Benchmark for Ruddlesden–Popper Sr4Ti3O10

### Lattice constant c
| source | value | notes |
|---|---|---|
| measured | 28.1 Å | Ruddlesden-Popper |
| DFT (PBE) | 28.33 Å | calculated |
| HSE06 hybrid DFT | 28.11 Å | calculated |
| r2SCAN meta-GGA | 28.14 Å | calculated |
| DFT (PBEsol) | 27.99 Å | calculated |

### Static dielectric constant
| source | value | notes |
|---|---|---|
| measured | 76.1 | Ruddlesden-Popper n=3, ceramic, 300 K, dielectric measurement |
| measured | 76 | ceramic, microwave frequency |
| DFT (PBEsol) | 307.4 | calculated |
| r2SCAN+rVV10 | 156.1 | calculated |
| r2SCAN+D3(BJ) | 210.2 | calculated |

### Electronic dielectric constant
| source | value | notes |
|---|---|---|
| measured | 4.7 | powder, infrared reflectivity fit |
| DFT (PBEsol) | 5.658 | calculated |
| r2SCANh | 4.77 | calculated |
| r2SCAN shifted to the HSE06 gap | 4.61 | calculated |
| r2SCAN meta-GGA | 5.09 | calculated |
| HSE06 hybrid DFT | 4.65 | calculated |
| r2SCAN+D3(BJ) | 5.093 | calculated |

### Lattice constant a
| source | value | notes |
|---|---|---|
| measured | 3.9 Å | Ruddlesden-Popper |
| DFT (PBEsol) | 3.89 Å | calculated |
| r2SCAN meta-GGA | 3.905 Å | calculated |
| HSE06 hybrid DFT | 3.897 Å | calculated |
| DFT (PBE) | 3.935 Å | calculated |